First-principles data

Q: What does r2SCAN+D3(BJ) give for TaPt₂SSe₅ [P3m1] (at 2 GPa) (remark: without LO-TO splitting)?
A: The highest-frequency Γ mode without LO–TO splitting is 331 1/cm.

Task: estimate the DFT-HSE06 result for SnTiSiGeO₇ [P1] (remark: without LO-TO splitting).
Answer: highest-frequency Γ mode without LO–TO splitting 951 1/cm

Q: What does DFT-PBEsol give for LiLaS₂ [R-3m] (remark: without LO-TO splitting)?
A: The highest-frequency Γ mode without LO–TO splitting is 277 1/cm.

Q: What does DFT-PBEsol give for Ba₃Ti₂S₇ [I4/mmm] (remark: without LO-TO splitting)?
A: The highest-frequency Γ mode without LO–TO splitting is 331 1/cm.

Task: estimate the DFT-r2SCAN result for Co₂FeAl [P4/mmm] (remark: without LO-TO splitting).
Answer: highest-frequency Γ mode without LO–TO splitting 379 1/cm

Q: What does DFT-HSE06 give for Ti₂PdSi₂ [Immm] (remark: without LO-TO splitting)?
A: The highest-frequency Γ mode without LO–TO splitting is 507 1/cm.

Q: What does PET-OMAD-S (machine-learned potential) give for chalcopyrite AgTlSe₂ (-2.25% biaxial strain in the (100) plane, other dimensions held) (remark: without LO-TO splitting)?
A: The highest-frequency Γ mode without LO–TO splitting is 192 1/cm.

Task: estimate the PET-OMAD-S (machine-learned potential) result for SrMgZn₂Ga₂ [P-3m1] (remark: without LO-TO splitting).
Answer: highest-frequency Γ mode without LO–TO splitting 203 1/cm

Q: What does r2SCAN+D3(BJ) give for SbPTeSe₂ [Cm] (remark: without LO-TO splitting)?
A: The highest-frequency Γ mode without LO–TO splitting is 349 1/cm.

Task: estimate the SevenNet-l3i5 (machine-learned potential) result for InAl₄N₂P₃ [R3m] (remark: without LO-TO splitting).
Answer: highest-frequency Γ mode without LO–TO splitting 653 1/cm

Task: estimate the SevenNet-l3i5 (machine-learned potential) result for Ga₂B₂AsP₃ [Pm] (remark: without LO-TO splitting).
Answer: highest-frequency Γ mode without LO–TO splitting 687 1/cm

Task: estimate the DFT-HSE06 result for NbW5Mo2 [I4/mmm] (remark: without LO-TO splitting).
Answer: highest-frequency Γ mode without LO–TO splitting 286 1/cm

Q: What does r2SCAN+D3(BJ) give for SnMoS₄ [R3m] (remark: without LO-TO splitting)?
A: The highest-frequency Γ mode without LO–TO splitting is 436 1/cm.

Q: What does DFT-r2SCAN give for silicon diselenide [I-42d] (remark: without LO-TO splitting)?
A: The highest-frequency Γ mode without LO–TO splitting is 448 1/cm.
Experimentally, SiSe2 (bulk chain structure of edge-sharing tetrahedra, Ibam) has a highest zone-centre phonon of 515 cm⁻¹ (Raman).

Task: estimate the DFT-r2SCAN result for ordered In₂.₅Ga₀.₅AsBi₂ [C2] (on the lattice of In5GaAs2Sb4) (remark: without LO-TO splitting).
Answer: highest-frequency Γ mode without LO–TO splitting 226 1/cm

Task: estimate the DFT-r2SCAN result for Ge₇C₃ [Imm2] (remark: without LO-TO splitting).
Answer: highest-frequency Γ mode without LO–TO splitting 617 1/cm

Q: What does SevenNet-l3i5 (machine-learned potential) give for LaCu₂GeSi [I4mm] (remark: without LO-TO splitting)?
A: The highest-frequency Γ mode without LO–TO splitting is 295 1/cm.

Q: What does SevenNet-l3i5 (machine-learned potential) give for VAl2 [P6/mmm] (remark: without LO-TO splitting)?
A: The highest-frequency Γ mode without LO–TO splitting is 435 1/cm.

Task: estimate the DFT-PBEsol result for SrMoF₆ [I4/m] (+2% uniaxial strain along [110]) (remark: without LO-TO splitting).
Answer: highest-frequency Γ mode without LO–TO splitting 624 1/cm

Task: estimate the PET-OMat-S (machine-learned potential) result for Ti2P2TeSe [Imm2] (on the lattice of Zr2P2TeSe) (remark: without LO-TO splitting).
Answer: highest-frequency Γ mode without LO–TO splitting 406 1/cm

Q: What does DFT-HSE06 give for zinc sulphide [P3m1] (-1.5% biaxial strain in the (10-10) plane) (remark: without LO-TO splitting)?
A: The highest-frequency Γ mode without LO–TO splitting is 351 1/cm.
As measured, unstrained ZnS (F-43m) has a highest zone-centre phonon of 278 cm⁻¹ (at 16 K, by Raman scattering).

Task: estimate the DFT-PBEsol result for TiNb₂Pt [Ama2] (remark: without LO-TO splitting).
Answer: highest-frequency Γ mode without LO–TO splitting 336 1/cm

Task: estimate the DFT-r2SCAN result for Cs2K2BeAs2 [R-3m] (remark: without LO-TO splitting).
Answer: highest-frequency Γ mode without LO–TO splitting 790 1/cm

Task: estimate the DFT (LDA) result for HfIrSb [F-43m] (on the lattice of TiIrSb) (remark: without LO-TO splitting).
Answer: highest-frequency Γ mode without LO–TO splitting 215 1/cm

Q: What does DFT-r2SCAN give for copper indium sulfide [R3m] (remark: without LO-TO splitting)?
A: The highest-frequency Γ mode without LO–TO splitting is 342 1/cm.
In experiments on CuInS2 (I-42d), the highest zone-centre phonon is 328 cm⁻¹ (infrared spectroscopy).

Q: What does DFT-HSE06 give for TlSbF₄ [C2] (-1% biaxial strain in the (001) plane) (remark: without LO-TO splitting)?
A: The highest-frequency Γ mode without LO–TO splitting is 526 1/cm.

Task: estimate the PET-MAD-S 1.6 (machine-learned potential) result for TaVMoRu [P4mm] (+1.5% biaxial strain in the (100) plane, other dimensions held) (remark: without LO-TO splitting).
Answer: highest-frequency Γ mode without LO–TO splitting 270 1/cm

Task: estimate the DFT-PBEsol result for Li₃Ti₃Ir₃SnSi₂ [Imm2] (+2.25% biaxial strain in the (100) plane) (remark: without LO-TO splitting).
Answer: highest-frequency Γ mode without LO–TO splitting 487 1/cm

Task: estimate the DFT-PBEsol result for indium(III) antimonide-I (+3.6% uniaxial strain along [110], other dimensions held) (remark: without LO-TO splitting).
Answer: highest-frequency Γ mode without LO–TO splitting 169 1/cm
In the lab, unstrained InSb (F-43m) shows a highest zone-centre phonon of 179.5 cm⁻¹ (300 K, THz-TDS and far-FTIR reflectivity).

Task: estimate the DFT-PBEsol result for LaInTe₂ [R3m] (remark: without LO-TO splitting).
Answer: highest-frequency Γ mode without LO–TO splitting 132 1/cm

Q: What does PET-OMat-S (machine-learned potential) give for rock-salt barium telluride (+3% biaxial strain in the (110) plane) (remark: without LO-TO splitting)?
A: The highest-frequency Γ mode without LO–TO splitting is 86 1/cm.

Q: What does DFT-HSE06 give for SrGe₂Te₃ [P-3m1] (remark: without LO-TO splitting)?
A: The highest-frequency Γ mode without LO–TO splitting is 164 1/cm.